Simulation summary

Within PBEsol, phosphorus-site tin in TlAlPAs in No. 25 (1 out of 8) is found to have a lattice parameter a of 4.133 angstrom, a b-axis lattice constant of 4.149 angstrom, a cell length c of 5.908 angstrom, an average distance from the impurity site to the 4 nearest atoms of 2.690 angstrom and a ΔV/V (per-atom volumes) of 2.234 %. Hf substituting for Sc (site 2 of 2) in YSc4InN6 in C2/m (1 in 12) was studied in PBEsol, where its lattice parameter a equals 5.582 angstrom, its b-axis lattice constant equals 9.753 angstrom, its cell length c equals 5.585 angstrom, its average distance from the impurity site to the 6 nearest atoms equals 2.225 angstrom and its ΔV/V (per-atom volumes) equals -0.066 %. Within PBE, Cd2Zn3S5 in No. 8 is found to have a lattice parameter a of 6.880 angstrom, a b-axis lattice constant of 3.972 angstrom and a cell length c of 16.59 angstrom. boron antimonide (BSb) in No. 216 was studied in PBEsol, where its lattice parameter a equals 5.234 angstrom, its D_calc equals 6.142 g cm⁻³, its mean nearest-neighbor separation equals 2.266 angstrom and its mean interatomic distance between antimony and its 4 nearest neighbouring atoms equals 2.266 angstrom. Within r²SCAN, antimony-site tin in Hf4CoIr3Sb4 in No. 215 (1 out of 8) is found to have a lattice parameter a of 6.238 angstrom, an average distance from the impurity site to the 10 nearest atoms of 2.954 angstrom and a ΔV/V (per-atom volumes) of 0.268 %. TaSSe in No. 186 was studied in PBE+D3(BJ), where its lattice parameter a equals 3.362 angstrom and its cell length c equals 12.05 angstrom. Ca2Cl3Br in P-6m2 was studied in PBEsol, where its lattice parameter a equals 4.710 angstrom, its cell length c equals 10.68 angstrom, its D_calc equals 2.155 g cm⁻³, its mean nearest-neighbor separation equals 2.662 angstrom and its smallest interatomic separation equals 2.595 angstrom. ζ′-Au5Sn was studied in PBEsol, where its lattice parameter a equals 5.060 angstrom and its cell length c equals 14.49 angstrom. Experiment gives it a = 5.092, c = 14.333 Å (diffraction). Cadmium-site mercury in defect chalcopyrite CdAl2Te4 (1 out of 5) was studied in LDA, where its lattice parameter a equals 6.066 angstrom, its cell length c equals 11.73 angstrom, its average distance from the impurity site to the 4 nearest atoms equals 2.799 angstrom and its ΔV/V (per-atom volumes) equals -0.024 %. ZnSiN2 in R3m was studied in PBE, where its lattice parameter a equals 3.089 angstrom and its cell length c equals 15.67 angstrom. Within PBEsol, Bi substituting for Te in Sn3Se2Te in P-3m1 (1 in 4) is found to have a lattice parameter a of 4.250 angstrom, a cell length c of 10.62 angstrom, an average distance from the impurity site to the 6 nearest atoms of 3.088 angstrom and a ΔV/V (per-atom volumes) of -0.198 %. TaNbAsP in No. 44 was studied in PBEsol, where its lattice parameter a equals 3.345 angstrom, its b-axis lattice constant equals 3.406 angstrom, its cell length c equals 11.44 angstrom, its D_calc equals 9.675 g cm⁻³, its mean nearest-neighbor separation equals 2.538 angstrom and its smallest interatomic separation equals 2.510 angstrom. Within PBEsol, TaGaAs in No. 5 is found to have a lattice parameter a of 4.940 angstrom, a b-axis lattice constant of 8.607 angstrom, a cell length c of 6.757 angstrom, a D_calc of 11.30 g cm⁻³, a mean nearest-neighbor separation of 2.615 angstrom and an angle β between the conventional lattice vectors a and c of 91.53 degrees. InGa2Al3N6 in No. 8 was studied in PBE, where its lattice parameter a equals 11.92 angstrom, its b-axis lattice constant equals 3.221 angstrom and its cell length c equals 7.659 angstrom. Co substituting for Ni in NiCO3 in R-3c (1 in 8) was studied in PBE, where its lattice parameter a equals 4.643 angstrom, its cell length c equals 14.89 angstrom, its average distance from the impurity site to the 6 nearest atoms equals 2.106 angstrom and its ΔV/V (per-atom volumes) equals 0.385 %. CuPt-ordered Ga2AsSb in R3m was studied in PBEsol, where its lattice parameter a equals 4.168 angstrom, its cell length c equals 20.44 angstrom, its D_calc equals 5.447 g cm⁻³, its mean nearest-neighbor separation equals 2.503 angstrom and its smallest interatomic separation equals 2.450 angstrom.